First-principles data

At the r2SCAN meta-GGA level, AlB3N3P [P3m1] (pressure: 1.5 GPa) shows a density of states within about 0.2 eV of the Fermi level of 0.083 states/eV per atom.

At the DFT (PBE) level, face-centered cubic cobalt (ε_biax = +1% in the (110) plane, all other strains zero) shows a density of states within about 0.2 eV of the Fermi level of 1.216 states/eV per atom, a mean Fermi velocity of 3.627 10⁵ m/s, a spin polarisation near the Fermi level of -74.47 %, a largest spin moment on one atom of 1.656 μB, an energy relative to the unstrained cell of 3.321 meV/atom and a mean in-plane stress, positive in tension of 4.833 GPa. When Co (cubic close-packed (fcc), nanocrystalline, Fm-3m) is measured, the ordered moment is 1.8 μB (film, 21.6 nm, for Co, 300 K, SQUID magnetometry).

According to DFT (PBEsol), TiNb3C2N2 [R3m] (+3% uniaxial strain along [11-20], other dimensions held) has a density of states within about 0.2 eV of the Fermi level of 0.331 states/eV per atom, an energy relative to the unstrained cell of 15.38 meV/atom and a uniaxial stress, positive in tension of 15.41 GPa.

According to vdW-DF-C09, cubic perovskite SrIrO3 [Pm-3m] has a density of states within about 0.2 eV of the Fermi level of 0.856 states/eV per atom.

At the DFT (PBE) level, NbWSi4 (niobium tungsten silicide) [C2/m] shows a density of states within about 0.2 eV of the Fermi level of 0.263 states/eV per atom.

At the DFT (PBE) level, Ba2MgIrO6 (barium magnesium iridium oxide) [Fm-3m] (pressure: 5 GPa) (remark: not the ground state) shows a density of states within about 0.2 eV of the Fermi level of 0.373 states/eV per atom, a spin polarisation near the Fermi level of 22.15 % and a largest spin moment on one atom of 1.252 μB.

According to DFT (PBE), fluorite-type lutetium dihydride [Fm-3m] (+0.5% equibiaxial strain in (111)) has a density of states within about 0.2 eV of the Fermi level of 0.193 states/eV per atom, a mean Fermi velocity of 7.194 10⁵ m/s, an energy relative to the unstrained cell of 0.384 meV/atom and a mean in-plane stress, positive in tension of 1.101 GPa.

According to DFT-LDA, CoPdGe2 (cobalt palladium germanide) [Pmn21] (ε_[100] = +3%, uniaxial) has a density of states within about 0.2 eV of the Fermi level of 0.369 states/eV per atom, an energy relative to the unstrained cell of 2.111 meV/atom and a uniaxial stress, positive in tension of 1.823 GPa.

According to r2SCAN meta-GGA, nickeline (nickel arsenide) has a density of states within about 0.2 eV of the Fermi level of 0.524 states/eV per atom and a mean Fermi velocity of 5.739 10⁵ m/s.

At the DFT-LDA level, WHfO4 [Cmmm] (+2.4% biaxial strain in the (001) plane) shows a density of states within about 0.2 eV of the Fermi level of 0.709 states/eV per atom.

According to PBE+D3(BJ), Ag2Ga2Se3Te [P3m1] (on the lattice of In2Ga2Se3Te) has a density of states within about 0.2 eV of the Fermi level of 0.670 states/eV per atom.

At the DFT (PBEsol) level, InHgO (indium mercury oxide) [P4/mmm] (at the lattice parameters of InNaO) shows a density of states within about 0.2 eV of the Fermi level of 0.360 states/eV per atom.

At the DFT (PBEsol) level, ScTi3C4 (scandium titanium carbide) [Cmmm] (ε_biax = +3% in the (010) plane, all other strains zero) shows a density of states within about 0.2 eV of the Fermi level of 0.286 states/eV per atom, an energy relative to the unstrained cell of 31.11 meV/atom and a mean in-plane stress, positive in tension of 15.07 GPa.

At the DFT (PBE) level, Ga4AsSb3 [Cmmm] shows a density of states within about 0.2 eV of the Fermi level of 0.506 states/eV per atom.

According to DFT (PBEsol), ZrPtSi4 (zirconium platinum silicide) [Amm2] (pressure: 12 GPa) has a density of states within about 0.2 eV of the Fermi level of 0.442 states/eV per atom.

At the DFT (PBEsol) level, WSiC2 [P3m1] (remark: doubtful: the average over energy may be far from the value at the Fermi level itself, and can even change the other way) shows a density of states within about 0.2 eV of the Fermi level of 0.331 states/eV per atom.

At the DFT (PBEsol) level, tantalum dioxide [I41/amd] (pressure: 6 GPa) shows a density of states within about 0.2 eV of the Fermi level of 0.211 states/eV per atom and an enthalpy relative to the rutile structure of -1.540 meV/atom.

At the DFT (PBE) level, HfPd5 [F-43m] (on the lattice of HfNi5) shows a density of states within about 0.2 eV of the Fermi level of 0.472 states/eV per atom.

According to DFT (PBE), Ti2NbAl5 intermetallic [Pmm2] (ε_biax = -3% in the (100) plane, all other strains zero) has a density of states within about 0.2 eV of the Fermi level of 0.462 states/eV per atom, an energy relative to the unstrained cell of 27.12 meV/atom and a mean in-plane stress, positive in tension of -9.189 GPa.

At the DFT (PBE) level, Pt5NiGe3Si [Amm2] (-3% uniaxial strain along [100]) shows a density of states within about 0.2 eV of the Fermi level of 0.430 states/eV per atom.

According to r2SCAN meta-GGA, Ru2PtNi intermetallic [P3m1] (-1% equibiaxial strain in (0001)) (remark: doubtful: the average over energy may be far from the value at the Fermi level itself, and can even change the other way) has a density of states within about 0.2 eV of the Fermi level of 1.229 states/eV per atom.

According to DFT (PBEsol), MnPdNi6 intermetallic [P4/mmm] has a density of states within about 0.2 eV of the Fermi level of 1.480 states/eV per atom, a spin polarisation near the Fermi level of -31.33 % and a largest spin moment on one atom of 3.046 μB.

According to DFT (PBEsol), Co2PdNi2 intermetallic [R-3m] (+1% equibiaxial strain in (0001)) has a density of states within about 0.2 eV of the Fermi level of 1.270 states/eV per atom, a spin polarisation near the Fermi level of -73.70 %, a largest spin moment on one atom of 1.777 μB, an energy relative to the unstrained cell of 3.052 meV/atom and a mean in-plane stress, positive in tension of 4.273 GPa.

At the DFT (PBE) level, RuNiSi4 [R-3m] (at 5 GPa) shows a density of states within about 0.2 eV of the Fermi level of 0.344 states/eV per atom.

According to DFT-LDA, Zr2HfN3 (zirconium hafnium nitride) [Immm] has a density of states within about 0.2 eV of the Fermi level of 0.327 states/eV per atom.

According to DFT (PBEsol), V3CdN (vanadium cadmium nitride) [Pm-3m] (at the lattice parameters of Ni3CdN) has a density of states within about 0.2 eV of the Fermi level of 1.210 states/eV per atom.

According to DFT (PBEsol), C15b MgCu4Sn (ε_[110] = +1%, uniaxial) has a density of states within about 0.2 eV of the Fermi level of 0.152 states/eV per atom, an energy relative to the unstrained cell of 0.668 meV/atom and a uniaxial stress, positive in tension of 1.664 GPa.

According to DFT (PBE), nickel has a density of states within about 0.2 eV of the Fermi level of 1.597 states/eV per atom, a mean Fermi velocity of 2.938 10⁵ m/s, a spin polarisation near the Fermi level of -78.93 %, a largest spin moment on one atom of 0.653 μB, a Drude plasma energy (mean over directions) of 7.234 eV and a resistivity times mean free path, ρλ (mean over directions) of 3.992 10⁻¹⁶ Ω m². In experiments on it, the ordered moment is 0.6 μB (for Ni, reduced to saturation at 0 K) and the plasma energy is 4.9 eV. In experiments on Ni (Fm-3m), the product of resistivity and mean free path is 18.3 10⁻¹⁶ Ω m² (film, 295 K, by Fuchs' model, Fuchs-Sondheimer fit of resistivity against thickness).

According to r2SCAN meta-GGA, WTiSi2 (tungsten titanium silicide) [Pmc21] (+1.5% strain along the [010] axis, no transverse cell relaxation) has a density of states within about 0.2 eV of the Fermi level of 0.665 states/eV per atom, an energy relative to the unstrained cell of 4.105 meV/atom and a uniaxial stress, positive in tension of 6.311 GPa.

At the r2SCAN+rVV10 level, GaBBi2 [P3m1] (ε_biax = +1.6% in the (0001) plane, all other strains zero) shows a density of states within about 0.2 eV of the Fermi level of 0.196 states/eV per atom.

At the r2SCAN meta-GGA level, fluorite-type cobalt disilicide (+1.2% equibiaxial strain in (001)) shows a density of states within about 0.2 eV of the Fermi level of 0.325 states/eV per atom, a mean Fermi velocity of 7.752 10⁵ m/s, an energy relative to the unstrained cell of 2.423 meV/atom and a mean in-plane stress, positive in tension of 2.700 GPa.

According to r2SCAN meta-GGA, NbSbI [P3m1] (at the lattice parameters of NbAsI) has a density of states within about 0.2 eV of the Fermi level of 0.679 states/eV per atom and a mean Fermi velocity of 4.300 10⁵ m/s.